Calculated properties

## Eu2Ni3Si5 (Ibam, No. 72)
GGA-PBE results
volume: 15.7 Å³ per atom

## CsMnSbAs (I4/mmm, No. 139)
r²SCAN results
volume: 32.3 Å³ per atom

## CoIrGa (P4/mmm)
GGA-PBEsol results
volume: 12.6 Å³ per atom

## WO3 (P6mm, No. 183)
GGA-PBE results
volume: 15.6 Å³ per atom
experiment: WO3 (P21/c): volume = 13.22 Å³/atom (diffraction)

## Ag3SrTa3O10 (Fmm2, No. 42)
r²SCAN results
volume: 13.8 Å³ per atom

## Ba2InO3Cl (P4/nmm)
GGA-PBE results
volume: 19.9 Å³ per atom

## UCo (Pmma)
r²SCAN results
volume: 15.9 Å³ per atom
experiment: UCo (I213): volume = 16.05 Å³/atom (diffraction)

## FeRh2Cd (Fm-3m, No. 225)
r²SCAN results
volume: 14.8 Å³ per atom

## Cs4Mn3V4O15 (R-3, No. 148)
r2SCAN+U results
volume: 19.6 Å³ per atom

## Ba2V3HP6O22 (P-1, No. 2)
r2SCAN+U results
volume: 12.8 Å³ per atom

## K2PdBr4 (I4/mmm, No. 139)
r2SCAN+rVV10 results
volume: 30.6 Å³ per atom
experiment: K2PdBr4 (P4/mmm): volume = 33.79 Å³/atom (diffraction)

## Pd5PtCu2 (P4/nmm, No. 129)
r²SCAN results
volume: 14.2 Å³ per atom

## NbMoC2 (P6_3/mmc, No. 194)
GGA-PBE results
volume: 10.8 Å³ per atom

## NaCa2Cd (Fm-3m)
r²SCAN results
volume: 31.6 Å³ per atom

## ordered K2SbBr1.5Cl4.5 (P-1, No. 2)
HSEsol results
volume: 30.6 Å³ per atom

## CsVCl2F (C2/m)
r2SCAN+rVV10 results
volume: 24.1 Å³ per atom